Simulation summary

compound & space group & method & average volume per atom [A^3/atom] & experiment \\
\hline
Cu1 Mg2 & P6₃/mmc & DFT (PBEsol) & 17.2 & Cu1 Mg2 (Fddd): volume = 18.22 Å³/atom (diffraction) \\